DFT results

Within TPSSh, MnI2 [C2/m] (on the lattice of MnAt2) is found to have a calculated E_g of 2.87 eV. In the lab, MnI2 (P-3m1) shows a band gap of 4.4 eV (film, 1 layer, scanning tunnelling microscopy and spectroscopy).
trigonal NO2Zr6 [#162] (at the lattice parameters of Zr6C2N) was studied in OFR2, where its calculated E_g equals 0.00 eV.
orthorhombic bismuth fluoride BiF3 [#63] was studied in r2SCAN+rVV10, where its calculated E_g equals 5.34 eV.
Within HSE06, cubic Li-Nb-Co-Al compound LiNbCoAl [#216] (-1.6% uniaxial deformation along [110]) is found to have a calculated E_g of 0.93 eV.
Within HSE06+D3(BJ), C4H5N3O2 [P1] (at 4.5 GPa) is found to have a calculated E_g of 3.12 eV.
Within HSE06+D3(BJ), trigonal S4Se2Sn2W [#156] (remark: doubtful: the gap is so narrow that the bands may be crossed or inverted) is found to have a calculated E_g of 0.12 eV.
Within TASK, hexagonal Mg-La-Ni-Pd compound Mg3La3NiPd2 [#189] is found to have a calculated E_g of 0.00 eV.
Within r2SCAN+D3(BJ), rhombohedral C2CaF6O6S2 [#148] (under biaxial strain of -1.2% in the (0001) plane) is found to have a calculated E_g of 7.49 eV.
Within HSE06+D3(BJ), trigonal Mo3S6Te2Ti [#156] (under biaxial strain of +1.6% in the (0001) plane) is found to have a calculated E_g of 0.00 eV.
Within HSE06, orthorhombic Co-Pd-Ni compound Co3PdNi4 [#25] is found to have a calculated E_g of 0.00 eV.
monoclinic titanium platinum selenide TiPtSe4 [#10] (1.5 GPa) was studied in r2SCAN+D3(BJ), where its calculated E_g equals 0.00 eV.
Within HSE06, wurtzite SZn (under biaxial strain of +1.5% in the (11-20) plane) is found to have a calculated E_g of 3.20 eV. Experimentally, unstrained SZn (2H, P63mc) has a band gap of 3.91 eV (2 K, gap at Gamma).
URe2 [P63/mmc] was studied in HSE06, where its calculated E_g equals 0.00 eV.
Within HSE06, tetragonal cerium gold silicide CeAu2Si2 [#139] is found to have a calculated E_g of 0.00 eV. As measured, it has a band gap of 0 eV (a metal, no gap).
Within HSE06, Tl2Ti2O7 [C2/m] (on the lattice of In2Ti2O7) is found to have a calculated E_g of 3.47 eV.
Ge3S2Te4 [P3m1] (+0.5% biaxial strain in the (0001) plane) was studied in HSE06, where its calculated E_g equals 0.00 eV.
InScN2 [P-6m2] was studied in revM06, where its calculated E_g equals 2.93 eV.
orthorhombic BaCu2Se2 (under biaxial strain of +2.4% in the (001) plane) was studied in M06-HF, where its calculated E_g equals 6.92 eV. Experimentally, unstrained BaCu2Se2 (Pnma) has a band gap of 1.63 eV (diffuse reflectance).
Within HISS, Pt7Al [Fm-3m] is found to have a calculated E_g of 0.00 eV.
Within vdW-DF2, orthorhombic Ca-Pt-Au compound Ca2PtAu [#38] (+2.4% strain along [100], no Poisson relaxation) is found to have a calculated E_g of 0.00 eV.
trigonal molybdenum selenide Mo2Se [#164] (at the lattice parameters of Bi2Se) was studied in r2SCAN+rVV10, where its calculated E_g equals 0.00 eV.
orthorhombic N [#63] (4.5 GPa) was studied in GW (G₀W₀@HSE06), where its calculated E_g equals 12.40 eV. In the lab, N2 (Pa-3) shows an optical gap of 8.5 eV (film, 6 K, VUV absorption).
Within HSE06, tetragonal CsNa2SbSe4 [#121] (+1.6% strain along [100], no Poisson relaxation) is found to have a calculated E_g of 2.74 eV.
Within r2SCAN+D4, monoclinic C6H4BrNO [#4] (2 GPa) is found to have a calculated E_g of 1.07 eV.
monoclinic O8Si3Ti [#10] (under biaxial strain of +1% in the (001) plane) was studied in PBE0, where its calculated E_g equals 3.58 eV.
triclinic bismuth selenide BiSe2 [#2] (3 GPa) was studied in HSE06+D3(BJ), where its calculated E_g equals 0.74 eV.
cubic Np-Os compound NpOs2 [#227] was studied in HSE06, where its calculated E_g equals 0.00 eV. When NpOs2 (Fd-3m) is measured, the band gap is 0 eV (a metal, no gap).
Within HSE06, triclinic Mg4SSe4Zn [#1] (-3% uniaxial deformation along [001]) is found to have a calculated E_g of 3.42 eV.
Within MS-PBEl, trigonal magnesium cadmium zinc selenide MgCdZn4Se6 [#156] (-0.75% uniaxial deformation along [1-100]) is found to have a calculated E_g of 1.29 eV.
Within mBEEF, orthorhombic ordered In2Se0.5S0.5 [#38] is found to have a calculated E_g of 0.00 eV.
Within vdW-DF3-opt1, MgIn2SiSe6 [R-3] is found to have a calculated E_g of 0.00 eV.
Within PBEsol+DMFT, Fe2Co5 [Immm] is found to have a calculated E_g of 0.00 eV.